Calculated properties

At the DFT-r2SCAN level, MgZn3Te4 [P-43m] shows a theoretical band gap of 1.88 eV. Experimentally, MgZn3Te4 (alloy, F-43m) has a band gap of 2.4 eV (UV-vis-NIR transmittance).

At the r²SCAN+rVV10 level, tetragonal Y4ZrN5 [I4/m] shows a theoretical band gap of 0.00 eV.

According to r²SCAN+rVV10, rhombohedral InGeTe3 [R-3] has a theoretical band gap of 0.88 eV.

At the DFT-HSE06 level, orthorhombic BaCdS2 [Pnma] shows a theoretical band gap of 2.66 eV.